crystal  symmetry  case  method  remark  result  measured
orthorhombic SiGeO4  Cmmm  Ti_{Ge}, -2.25% biaxial strain in the (001) plane ({001} in the parent tetragonal cell), 1/4 doping  PBE0  -  computed largest energy gap near the Fermi level 4.628 eV; computed gap between the highest occupied and lowest unoccupied levels 4.628 eV  -
rhombohedral GeSb2S4  R3m  neutral O_{i}, 28 atoms per supercell  PBE0  -  computed largest energy gap near the Fermi level 1.437 eV; computed gap between the highest occupied and lowest unoccupied levels 1.437 eV  -
PbSnS2  Amm2  -  HSE06 hybrid DFT  -  computed largest energy gap near the Fermi level 1.092 eV; computed gap between the highest occupied and lowest unoccupied levels 1.092 eV  PbSnS2 (Pnma): optical gap = 1.05 eV
trigonal Ga2PAs  P3m1  -  PBEsol+D3(BJ)  -  computed largest energy gap near the Fermi level 0.867 eV; computed gap between the highest occupied and lowest unoccupied levels 0.867 eV  GaP0.5As0.5 (alloy, F-43m): band gap = 2.05 eV
triclinic LaBN2  P-1  C_{N} (site 5 of 6), 1 in every 12 substituted  PBE0@PBE  doubtful  computed largest energy gap near the Fermi level 2.322 eV  -
orthorhombic Cd3SeTe2  Imm2  Sb_{Te}, 10% Sb substitution  GGA-PBE  -  computed largest energy gap near the Fermi level 0.283 eV; computed gap between the highest occupied and lowest unoccupied levels 0.000 eV  -
AlNaSi2O6 jadeite  -  -  HSE06@PBE  -  computed largest energy gap near the Fermi level 7.088 eV; computed gap between the highest occupied and lowest unoccupied levels 7.088 eV  -
trigonal Al3Ga2InN6  P3m1  -  HSE06@PBE  -  computed largest energy gap near the Fermi level 2.234 eV; computed gap between the highest occupied and lowest unoccupied levels 2.234 eV  -
monoclinic Ge5SiN8  Pm  neutral v_{N} (site 6 of 8), 28 atoms per supercell  r²SCANh  doubtful  computed largest energy gap near the Fermi level 1.345 eV; net spin magnetization integrated over the cell 0.000 μB; maximum atom-resolved spin moment 0.000 μB  -
monoclinic Zn2CdMgO4  Pm  -  GGA-PBEsol  -  computed largest energy gap near the Fermi level 0.771 eV; computed gap between the highest occupied and lowest unoccupied levels 0.771 eV  -
GeBi2Te4  -  sheet, under +1% of biaxial strain in its plane  r2SCAN meta-GGA  -  computed largest energy gap near the Fermi level 0.577 eV; computed gap between the highest occupied and lowest unoccupied levels 0.577 eV  -
rhombohedral CdCaF4  R-3m  Al_{Ca}, 1 in every 4 substituted  WC  -  computed largest energy gap near the Fermi level 3.701 eV; computed gap between the highest occupied and lowest unoccupied levels 0.000 eV  -
orthorhombic SiCO4  C2221  Ge_{Si}, 1 in every 4 substituted  HSE06@PBE  -  computed largest energy gap near the Fermi level 7.230 eV; computed gap between the highest occupied and lowest unoccupied levels 7.230 eV  -
monoclinic VNbO5  Cm  -  r²SCAN+rVV10  -  computed largest energy gap near the Fermi level 2.062 eV; computed gap between the highest occupied and lowest unoccupied levels 2.062 eV  -
monoclinic GeSi2N4  Pm  -  HSE06 hybrid DFT  -  computed largest energy gap near the Fermi level 5.478 eV; computed gap between the highest occupied and lowest unoccupied levels 5.478 eV  -
cubic RuTaSb  F-43m  -  HSE06 hybrid DFT  -  computed largest energy gap near the Fermi level 1.308 eV; computed gap between the highest occupied and lowest unoccupied levels 1.308 eV  -
trigonal Zn3CdS2Se2  P3m1  -  GGA-PBEsol  -  computed largest energy gap near the Fermi level 0.737 eV; computed gap between the highest occupied and lowest unoccupied levels 0.737 eV  -
Ga2SeS  -  sheet  GGA-PBE  -  computed largest energy gap near the Fermi level 2.016 eV; computed gap between the highest occupied and lowest unoccupied levels 2.016 eV  -
trigonal Ga3InS4  P3m1  -  HSEsol  -  computed largest energy gap near the Fermi level 2.049 eV; computed gap between the highest occupied and lowest unoccupied levels 2.049 eV  -
sodalite-type Al6Ca4O13  -  N_{O} (3-fold site), 7.69% N substitution  PBE0@PBE  doubtful  computed largest energy gap near the Fermi level 3.957 eV  -
Ga4Al2P5Sb  P1  -  GGA-PBE  -  computed largest energy gap near the Fermi level 0.625 eV; computed gap between the highest occupied and lowest unoccupied levels 0.625 eV  -
tetragonal Zn5S4Se  I-4  neutral v_{Zn} (next to 3 S and 1 Se), 30 atoms per supercell  LAK  doubtful: the moment doesn't fit the electron count, so bands are partly filled on this k-mesh  computed largest energy gap near the Fermi level 2.649 eV; computed gap between the highest occupied and lowest unoccupied levels 0.000 eV  -
rutile TiO2  -  with -1% equibiaxial strain applied parallel to (001)  GFN1-xTB (tight binding)  -  computed largest energy gap near the Fermi level 1.556 eV; computed gap between the highest occupied and lowest unoccupied levels 1.556 eV  unstrained TiO2 (rutile, P42/mnm): band gap = 3.0 eV (bulk)
rhombohedral AlIn3P2As2  R3m  -  GGA-PBE  -  computed largest energy gap near the Fermi level 0.323 eV; computed gap between the highest occupied and lowest unoccupied levels 0.323 eV  -
trigonal Hf2SSe3  P-3m1  As_{S}, 1 in every 6 substituted  DFT-LDA  -  computed largest energy gap near the Fermi level 0.228 eV; computed gap between the highest occupied and lowest unoccupied levels 0.000 eV  undoped Hf2SSe3 (alloy, P-3m1): band gap = 1.35 eV (300 K, optical absorption edge)
β-H2NiO2  -  N_{O}, 16.7% N doping, +0.75% biaxial strain in the (0001) plane  DFT-LDA  -  computed largest energy gap near the Fermi level 0.551 eV; computed gap between the highest occupied and lowest unoccupied levels 0.000 eV  undoped H2NiO2 (P-3m1): band gap = 3.5 eV (powder, UV-Vis diffuse reflectance edge)
Cd4SSe2Te  Pm  As substituting for Te, 1 in 4  r2SCAN meta-GGA  -  computed largest energy gap near the Fermi level 0.732 eV; computed gap between the highest occupied and lowest unoccupied levels 0.000 eV  -
hexagonal CsMgCl3  P63/mmc  -  GGA-PBE  -  computed largest energy gap near the Fermi level 5.101 eV; computed gap between the highest occupied and lowest unoccupied levels 5.101 eV  band gap = 8.5 eV
In2GaAlO6  R3  neutral Ga-on-In antisite (site 1 of 2), 40-atom cell  HSE06@PBE  -  computed largest energy gap near the Fermi level 3.471 eV; computed gap between the highest occupied and lowest unoccupied levels 3.471 eV  -
trigonal Ga2CS  P3m1  (0001) biaxial strain ε∥ = +2%, ordered-cell indexing  HSE06+D3(BJ)  -  computed largest energy gap near the Fermi level 1.946 eV; computed gap between the highest occupied and lowest unoccupied levels 1.946 eV  -
cristobalite-type BPO4  I-4  Si_{B}, 1 in every 5 substituted  mBJ  -  computed largest energy gap near the Fermi level 6.823 eV; computed gap between the highest occupied and lowest unoccupied levels 1.428 eV  -
GeSi3O8  C2  Ga substituting for Si (site 1 of 2), 1 in 6  r2SCAN meta-GGA  -  computed largest energy gap near the Fermi level 5.077 eV; computed gap between the highest occupied and lowest unoccupied levels 0.000 eV  -